With r²SCAN, we obtain for BaTeS3 (Pnma) a net magnetic moment μ of 0.0 μB/atom. Calculations on MnSeO4 (Cmcm) with r²SCAN+U yield a shear modulus of 32 GPa and an E of 82 GPa. Calculations on SrGa2O4 (C2) with r²SCAN yield a net magnetic moment μ of 0.0 μB/atom. Calculations on Ba2Tl (I4/mmm) with optB86b-vdW yield an average volume per atom of 45 Å³/atom. Calculations on Zr2Ga (I4/mcm) with r²SCAN yield a volumetric mass density of 6.86 g/cc, an energy above the lowest-energy combination of other phases of -13 meV/atom, a cohesive energy per atom of 5.26 eV atom⁻¹ and a total DOS at the Fermi energy of 0.84 per eV per atom. With r²SCAN, we obtain for CaLaNi2 (Amm2) a volumetric mass density of 5.51 g/cc, an energy above the lowest-energy combination of other phases of 40 meV/atom, a cohesive energy per atom of 4.00 eV atom⁻¹ and a total DOS at the Fermi energy of 0.71 per eV per atom. Calculations on Sm4AlS2 (Cmcm) with r²SCAN+rVV10 yield an average volume per atom of 26 Å³/atom. Measurements on In2O3 (Ia-3) find a band gap of 2.8 eV (cubic). With GW (G0W0@HSE06), we obtain for bixbyite In2O3 (Ia-3) a theoretical band-gap energy of 3.3 eV. Calculations on Mo9O26 (P2/c) with a test of r²SCAN+U's magnetic order (no splitting calculated) (remark: not an altermagnet) yield a mean altermagnetic spin-splitting energy calculated with the HSE06 hybrid functional of 0.000 eV. With r²SCAN, we obtain for Fe8Ir (I4/mmm) an average volume per atom of 12 Å³/atom. With derived from DFT (r²SCAN), we obtain for Sr9Ag2Zn4O14 (C2/m) a r2SCAN mean-field band gap underlying one-shot GW of 2.47 eV. With the RPA on the spins' coupling (on r²SCAN+U's orbitals), we obtain for ZrV3O9 (Cc) (remark: too small to rank the orders) a RPA ferromagnetic stabilization energy of 0.0 meV per magnetic atom. Calculations on HfAs2 (Pnma) with r²SCAN+rVV10 yield an average volume per atom of 19 Å³/atom. With r²SCAN, we obtain for MgTa3Ru4 (Pmmm) an E_form of -0.4 eV atom⁻¹. Experimentally, VP2O7 (P21) has a volume of 12.38 Å³/atom (diffraction). Calculations on VP2O7 (P21) with r²SCAN+U yield an average volume per atom of 13 Å³/atom. With r²SCAN, we obtain for a (201)-oriented surface of ZrNi4As2 (P42/mnm) a surface energy γ of 1.6 J/m². With r²SCAN disordered spins, we obtain for MnCoGa (I4mm) (transition: Curie) a MFA Curie temperature from disordered spin configurations of 1577 K. Calculations on cubic perovskite MgSnO3 with r²SCAN yield an average volume per atom of 13 Å³/atom. With r²SCAN, we obtain for Fe3Ni12Zn (P4/mmm) a net magnetic moment μ of 1.1 μB/atom. In experiments on ZnSiP2 (I-42d), the bulk modulus is 97.5 GPa (powder). With AFQMC on the volume (with the RPA's size correction), we obtain for chalcopyrite ZnSiP2 an AFQMC bulk modulus of 95.5 GPa, a V_0 (AFQMC) of 18.96 Å³/atom and an auxiliary-field quantum Monte Carlo correction to the volume of 1.0 %. With the RPA on the bulk modulus (on r²SCAN's orbitals), we obtain for BaAl2C2 (P-3m1) a RPA bulk modulus of 108 GPa. With derived from diffusion Monte Carlo on cohesion (with LDA's fixed nodes) and from the RPA on formation and cohesion (on r²SCAN's orbitals), we obtain for Li2B2S5 (Cmcm) a RPA underestimate of E_coh of 0.25 eV atom⁻¹. With r²SCAN+rVV10, we obtain for ZnAl2GeN4 (I-42m) a volumetric mass density of 4.77 g/cc, an energy above the lowest-energy combination of other phases of 9 meV/atom and a cohesive energy per atom of 5.08 eV atom⁻¹. Calculations on InTeS (P21/c) with r²SCAN+rVV10 yield a volumetric mass density of 5.50 g/cc, an energy above the lowest-energy combination of other phases of 58 meV/atom and a cohesive energy per atom of 3.24 eV atom⁻¹.